Crystal, Method, Average volume per atom [Å³/atom], experimental value
cubic ZrN, DFT (r2SCAN), 12, volume 11.99 Å³/atom (diffraction)